DFT results

DFT-PBEsol gives Nb10Mo (C2/m) (at 4 GPa) a density of states N(E) averaged over approximately E_F ± 0.4 eV of 1.245 states/eV per atom.
DFT-PBEsol gives IrCu5 (P4/mmm) a formation energy per atom of 0.1 eV per atom.
DFT (r2SCAN) predicts that HfTiGe (P4/nmm) (+2% biaxial strain in the (110) plane) has a lattice parameter along the a axis of 3.810 Å, a cell length c of 7.490 Å, a density of 9.136 g/cm3, a mean distance to the closest neighbouring atom of 2.712 Å, a distance from hafnium to the closest atom in its first coordination shell of 2.751 Å and a maximum first-shell bond length around hafnium of 2.838 Å.
hybrid DFT (HSE06) predicts that Pd2Ga (I4/mcm) (remark: without LO-TO splitting) has a highest optical phonon frequency at Γ of 272 cm^-1.
PET-OMat-S+D3(BJ) (machine-learned potential) gives PbCd2ZnSe4 (P1) (P1 order with 58% unlike pairs) a G_VRH of 11.62 GPa, an aggregate Young's modulus Y (VRH) of 31.29 GPa, a highest zone-center phonon frequency of the computed cell of 224.9 cm^-1, an isotropic Poisson ratio (VRH) of 0.347, a speed of sound (longitudinal, polycrystalline) of 2.820 km s⁻¹ and a transverse wave speed c_T in a polycrystalline solid of 1.366 km s⁻¹.
PET-OMat-S (machine-learned potential) gives SrBiFeSnO6 (R3) (remark: not the ground state) a lowest zone-center optical phonon frequency (negative if imaginary) of 97.00 cm^-1.
DFT (r2SCAN) gives FeCo3Zn4 (P4/mmm) (-3% biaxial strain in the (001) plane) (remark: doubtful: the run may have ended in a false, metastable or unconverged electronic or spin state) an atomic volume of 12 Å3/atom.
rVV10 predicts that CH3F (P21/c) has a lattice parameter along the a axis of 3.858 Å, a lattice constant b of 7.441 Å, a cell length c of 6.656 Å, a density of 1.288 g/cm3, a mean distance to the closest neighbouring atom of 1.162 Å and a lattice angle β of the conventional cell of 113.2 deg.
r2SCAN+D3(BJ) predicts that octafluoronaphthalene (C10F8) has an atomic volume of 12 Å3/atom. In experiments on C10F8 (P21/c), the volume is 11.76 Å³/atom (100 K, diffraction).
MACE-MPA-0 (machine-learned potential) predicts that V2CrMn (Fm-3m) has a G_VRH of 93.22 GPa, an aggregate Young's modulus Y (VRH) of 246.3 GPa, a c11 of 424.2 GPa, a c12 of 132.4 GPa, a c44 of 68.52 GPa and an isotropic Poisson ratio (VRH) of 0.321.
PET-OMat-S (machine-learned potential) predicts that CuAl (R-3m) has an atomic volume of 14 Å3/atom. Experiment gives CuAl (C2/m) a volume of 14.03 Å³/atom (diffraction).
HSE03 predicts that VZr3Se5Te3 (P3m1) has a computed band gap of 0.0 eV.
hybrid DFT (HSE06) gives Pd4Cu3Sn2 (C2/m) a formation energy per atom of -0.5 eV per atom.
DFT (r2SCAN) predicts that HfTi2VO8 (C222) has an atomic volume of 12 Å3/atom.
r2SCAN+SOC predicts that Hg5ZnSTe5 (P3m1) has a formation energy per atom of -0.3 eV per atom.
WC gives L12 Fe3Ga (Pm-3m) (+1.5% uniaxial strain along [111], other dimensions held) a density of states N(E) averaged over approximately E_F ± 0.2 eV of 0.474 states/eV per atom, an average v_F of 2.797 10⁵ m/s, a spin polarization near the Fermi level of -33.16 % and a largest atomic spin magnetic moment of 2.353 μ_B. When unstrained Fe3Ga (Fm-3m) is measured, the ordered moment is 2.5 μB (for Fe).